GGA-PBEsol predicts that Hf<sub>4</sub>AlN<sub>2</sub>Te [P-6m2] has a lowest optical phonon at the zone centre (negative if imaginary) of 60.14 cm⁻¹, a resistivity from phonons at 300 K (in the basal plane) of 24.50 μΩ cm, a resistivity from phonons at 300 K (along c) of 76.49 μΩ cm, an electron-phonon coupling constant λ of 0.404 and an electrons' mean free path at 300 K of 5.807 nm.
r²SCAN predicts that ZrGeO<sub>4</sub> [Cmmm] (-0.8% biaxial strain in the (010) plane) has an energy relative to the unstrained cell of 3.384 meV/atom and a mean in-plane stress, positive in tension of -5.695 GPa.
In experiments on GeSe2 (amorphous), the optical gap is 2.24 eV (298 K, approximate). HSE predicts that GeSe2 [Fdd2] has a calculated band gap of 2.56 eV.
r²SCAN predicts that Mg2ZnN2 [I4/mmm] has a formation energy of -0.61 eV per atom.
GGA-PBEsol gives In<sub>4</sub>NP<sub>2</sub>Bi [Pmm2] a formation energy of 0.07 eV per atom.
HSE gives AuCrO<sub>2</sub> [Cmcm] (remark: doubtful) a hole mass (harmonic mean over directions) of 0.708 m_e.
MS1 gives Ta<sub>2</sub>CO [P3m1] a calculated band gap of 0.00 eV.
OFR2 predicts that AgBC<sub>4</sub>N<sub>4</sub> [P-43m] has a calculated smallest direct gap of 4.307 eV.
r²SCAN gives Ca<sub>2</sub>Pd<sub>3</sub>Au [R-3m] a volume of 19.4 Å³ per atom.
TASK gives RbNaLi<sub>2</sub>Se<sub>2</sub> [P4mm] (remark: doubtful) a hole mass (harmonic mean over directions) of 1.116 m_e.
As measured, Ge3Si7 (alloy, Fd-3m) has a highest zone-centre phonon of 499 cm⁻¹ (film, Raman). GGA-PBEsol predicts that Ge<sub>3</sub>Si<sub>7</sub> [R3m] (+1.5% biaxial strain in the (0001) plane, other dimensions held) (remark: without LO-TO splitting) has a highest zone-center phonon of 481 cm⁻¹.
GGA-PBEsol predicts that ScAl2B2N5 [Imm2] has a bulk modulus of 227 GPa.